Simulation summary

SbBF8 (space group P2_1/c) / r2SCAN+rVV10 / average volume per atom: 12.8 A^3/atom
In3GaP4 (space group P-43m) / r2SCAN+rVV10 / average volume per atom: 24.1 A^3/atom
ZrWO4 (zirconium tungsten oxide) (space group I4_1/amd) / r2SCAN+rVV10 / average volume per atom: 10.4 A^3/atom
Y8Si11 (yttrium silicide) (space group Imm2) / PBEsol / average volume per atom: 19.8 A^3/atom
ScVSi (scandium vanadium silicide) (space group P4/nmm) / r2SCAN+rVV10 / average volume per atom: 16.5 A^3/atom
Ba3In2O5Cl2 (space group I4/mmm) / r2SCAN+rVV10 / average volume per atom: 18.7 A^3/atom [expt.: volume = 18.64 Å³/atom (diffraction)]
Pb3SnTe4 (lead tin telluride) (space group P4/mmm) / HSE06+D3 / average volume per atom: 32.0 A^3/atom
CuHf4N3 (copper hafnium nitride) (space group R-3m) / r²SCAN / average volume per atom: 13.1 A^3/atom
AgMg2AlS4 (space group I-42m) / r2SCAN+rVV10 / average volume per atom: 21.7 A^3/atom
Mg2ZnP2 (magnesium zinc phosphide) (space group P3m1) / HSE06 / average volume per atom: 18.4 A^3/atom
InGaTe (indium gallium telluride) (space group P2_1/m) / r²SCAN / average volume per atom: 29.5 A^3/atom
Hf3V2Ge3 (hafnium vanadium germanide) (space group P6_3/mcm) / r²SCAN / average volume per atom: 16.9 A^3/atom
Ta2GaB (tantalum gallium boride) (space group P6_3/mmc) / r²SCAN / average volume per atom: 14.8 A^3/atom
Sr2CdO3 (strontium cadmium oxide) (space group C2/c) / r²SCAN / average volume per atom: 17.0 A^3/atom
ZnInAsTe (space group R3m) / r2SCANh / average volume per atom: 28.4 A^3/atom
rocksalt PrN (space group Fm-3m) / r²SCAN / average volume per atom: 17.7 A^3/atom [expt.: volume = 17.12 Å³/atom (diffraction)]
intermetallic KSrBi2 (space group C2/m) / r²SCAN / average volume per atom: 40.9 A^3/atom
TiCuGe (titanium copper germanide) (space group Pnma) / r²SCAN / average volume per atom: 14.4 A^3/atom
La3AsS6 (space group Cmc2_1) / r²SCAN / average volume per atom: 27.6 A^3/atom
K2(NO2)(NO3) (space group Cm) / r2SCAN+rVV10 / average volume per atom: 15.3 A^3/atom
red bronze KMo3O9 (space group C2/m) / r²SCAN / average volume per atom: 13.7 A^3/atom [expt.: volume = 13.59 Å³/atom (diffraction)]
ZrSb (zirconium antimonide) (space group Cmcm) / r²SCAN / average volume per atom: 23.8 A^3/atom
NiAl2O4 (nickel aluminum oxide) (space group Imma) / r2SCAN+U+rVV10 / average volume per atom: 9.2 A^3/atom
CsClF2 (space group R-3m) / r2SCAN+rVV10 / average volume per atom: 21.1 A^3/atom